First-principles data

Within DFT (PBE), Cd5Sn (No. 155) is found to have a volume of 23.7 Å³/atom.
Within PBE+D3(BJ), Al4SbPS3 (No. 187) (at 2 GPa) is found to have a volume of 19.9 Å³/atom.
Within r2SCAN+D3(BJ), Zr3Se2S4 (No. 2) is found to have a volume of 23.8 Å³/atom.
Pd3Rh3SbBi5 (No. 8) was studied in MACE-MPA-0 (machine-learned potential), where its volume equals 22.0 Å³/atom.
CoNi2Cu2 (No. 166) was studied in PET-OMat-S (machine-learned potential), where its volume equals 11.2 Å³/atom.
MgZn3O4 (R3m) (-0.5% biaxial strain in the (10-10) plane) was studied in rigid-ion Morse (force field), where its volume equals 11.7 Å³/atom.
ordered PtNiGe0.5Si1.5 (No. 6) was studied in DFT (PBEsol), where its volume equals 13.8 Å³/atom.
trigonal K1.5Na0.5CrO4 (+1% biaxial strain in the (10-10) plane) was studied in DFT (PBEsol), where its volume equals 15.9 Å³/atom. Experimentally, unstrained K1.5Na0.5CrO4 (P-3m1) has a volume of 15.96 Å³/atom (diffraction).
Within PET-OMAD-S (machine-learned potential), ZnTlGaO4 (R3m) (+1% uniaxial strain along [11-20]) is found to have a volume of 12.3 Å³/atom.
Pb3SnRu2O9 (P4/mmm) was studied in DFT (PBEsol), where its volume equals 12.7 Å³/atom.
TiWO5 (No. 107) was studied in SevenNet-l3i5 (machine-learned potential), where its volume equals 18.1 Å³/atom.
Within DFT (LDA), ordered W0.25Mo0.75N (No. 156) (P3m1 order with 6% unlike pairs) is found to have a volume of 9.7 Å³/atom.
half-Heusler TiNiSn (F-43m) (+2.25% biaxial strain in the (001) plane) was studied in rev-vdW-DF2, where its volume equals 18.1 Å³/atom. In experiments on unstrained TiNiSn (F-43m), the volume is 17.47 Å³/atom (diffraction).
ordered Ge0.1Si0.9 (No. 160) was studied in PET-OMAD-S (machine-learned potential), where its volume equals 20.3 Å³/atom.
ordered Sn0.5Ge1.5SiN4 (No. 6) (+2% biaxial strain in the (001) plane) was studied in MACE-MPA-0 (machine-learned potential), where its volume equals 12.9 Å³/atom.
Within PET-OMAD-S (machine-learned potential), KLaHfTiO6 (No. 216) is found to have a volume of 12.7 Å³/atom.
Li2RhPtGa4 (No. 166) was studied in DFT (PBE), where its volume equals 14.5 Å³/atom.
Within PET-OMat-S (machine-learned potential), PtNi3GeSi3 (No. 6) (+1.5% biaxial strain in the (001) plane) is found to have a volume of 13.5 Å³/atom.
Ti2Ta2Ru5Al (Amm2) (-1% uniaxial strain along [001]) was studied in DFT (r2SCAN), where its volume equals 14.7 Å³/atom.
HfSiC2 (No. 186) was studied in DFT (r2SCAN), where its volume equals 13.2 Å³/atom.
ordered Ga0.5Al0.5N (No. 156) was studied in DFT (PBEsol), where its volume equals 10.9 Å³/atom.
anatase (TiO2) (+1.5% biaxial strain in the (001) plane) was studied in CHGNet 0.3.0+D3(BJ) (machine-learned potential), where its volume equals 11.5 Å³/atom. In the lab, unstrained TiO2 (I41/amd) shows a volume of 11.36 Å³/atom (diffraction).
ilmenite-type MgSnO3 (No. 148) (-1.5% biaxial strain in the (0001) plane) was studied in rigid-ion Morse (force field), where its volume equals 11.2 Å³/atom.
Within PET-OMat-S (machine-learned potential), PdNi3Ge4 (No. 6) is found to have a volume of 14.4 Å³/atom.
Within DFT (PBE), ordered Ta0.5Nb1.5AsN (No. 25) is found to have a volume of 14.4 Å³/atom.
Within rigid-ion Morse (force field), SnO2 (P3221) (at 8 GPa) is found to have a volume of 12.5 Å³/atom. When SnO2 (P42/mnm) at ambient pressure is measured, the volume is 11.92 Å³/atom (diffraction).
Within DFT (PBEsol), CuInSiO4 (No. 24) is found to have a volume of 12.2 Å³/atom.
Within PET-OMAD-S (machine-learned potential), Au3Ga (No. 221) is found to have a volume of 16.7 Å³/atom.
face-centered cubic Au was studied in DFT (PBE), where its volume equals 17.9 Å³/atom. In the lab, it shows a volume of 16.96 Å³/atom (diffraction).
cubic perovskite CaTiO3 (started as Cmmm) was studied in SevenNet-l3i5 (machine-learned potential), where its volume equals 11.8 Å³/atom. In the lab, CaTiO3 (Pnma) shows a volume of 11.18 Å³/atom (diffraction).
ordered GaP0.5As0.5 (No. 156) was studied in DFT (LDA), where its volume equals 20.8 Å³/atom.
Within PET-OMat-S (machine-learned potential), ordered Sc0.8In0.2N (No. 71) is found to have a volume of 11.8 Å³/atom.